Computed values

ZrSnO4 [Cmmm, no. 65] was studied in DFT (LDA), where its average volume per atom equals 12.3 Å³/atom.
The (110) surface plane of W [Im-3m, no. 229] (d_slab = 4.5 Å) was studied in DFT-PBEsol, where its avg. NN distance rNN equals 2.601 Å, its vertical distance between the film's topmost and bottommost nuclei equals 2.069 Å and its smallest interatomic separation equals 2.601 Å.
The (010) surface plane of FeNiB2 [Pmn21, no. 31] (d_slab = 10.2 Å) was studied in DFT-PBEsol, where its calculated Eg equals 0.00 eV.
A neutral B interstitial defect in Ti2HfCN2 [P3m1, no. 156] (relative to the pure elements, supercell of 24 atoms) was studied in revTPSS (remark: doubtful: it includes the strain energy of another functional's geometry), where its ΔEf equals 3.40 eV.
Within DFT-PBEsol, Pb substituting for Sb in K2Sb2Al2O7 [P-3m1] (1 in 4) is found to have a net spin magnetic moment per cell of 1 μB and a largest on-site spin moment of 0.173 μB.
Within DFT-r2SCAN, a thin (11-20)-oriented layer of CoNiSi4 (≈9-Å-thick layer, film plane {110} in the underlying cubic frame, outermost Co exchanged for Pt) is found to have a WF of 4.94 eV.
Within DFT-PBEsol, Cs2GeF6 [P-3m1, no. 164] is found to have a calculated density of 4.671 g/cc, an avg. NN distance rNN of 2.107 Å, a lattice parameter a of 6.094 Å, a lattice constant c of 5.001 Å and a mean separation ⟨d⟩ between cesium and its 12 closest neighbors of 3.152 Å. As measured, Cs2GeF6 (I1_1, Fm-3m) has a density of 4.1 g/cm³.
A neutral F monovacancy in sellaite (MgF2) (24-atom supercell at +1.5% (001) epitaxial strain) was studied in PBE0@PBE, where its calculated maximum gap around the Fermi energy equals 6.164 eV, its calculated E_LUMO − E_HOMO equals 2.089 eV, its net spin magnetic moment per cell equals 1 μB and its largest on-site spin moment equals 0.039 μB. When undoped MgF2 (P42/mnm) is measured, the band gap is 12.4 eV (reflectance).
The (110) surface plane of TiTaSi4 [F222, no. 22] (d_slab = 8.3 Å) was studied in DFT-PBE (remark: doubtful: it includes the strain energy of another functional's geometry), where its surface energy σ equals 2.51 J m⁻².
Within LAK, the (11-20) surface plane of wurtzite AlN [P63mc, no. 186] (d_slab = 9.3 Å) (remark: doubtful: it includes the strain energy of another functional's geometry) is found to have a surface energy σ of 2.47 J m⁻².
Within HSE06@PBE, the (010) surface of ZrGeO4 [Cmmm] (6.7 Å film) is found to have an E_vac − E_CBM of 5.15 eV.
A Sn substitutional on Sb in CaMn2Sb2 [P-3m1, no. 164] (on 1 of 12 sublattice sites) was studied in DFT-PBE (remark: doubtful), where its net spin magnetic moment per cell equals 0.109 μB and its largest on-site spin moment equals 3.833 μB.
SnSi2Ge3 [Imm2, no. 44] was studied in PBE0@PBE, where its calculated Eg equals 1.47 eV.
Within PW91, the (001) surface plane of clinopyroxene MgGeO3 [C2/c, no. 15] (d_slab = 7.6 Å) (remark: doubtful: it includes the strain energy of another functional's geometry) is found to have a surface energy σ of 1.27 J m⁻².
Within DFT-PBEsol, the (11-20) surface plane of Ca2N [R-3m, no. 166] (d_slab = 8.9 Å) is found to have a WF of 2.36 eV. In experiments on Ca2N (R-3m), the work function is 3.5 eV (photoemission).
Ca4Zr4S11O [P1] was studied in SevenNet-l3i5 (machine-learned potential), where its bulk modulus K equals 64 GPa.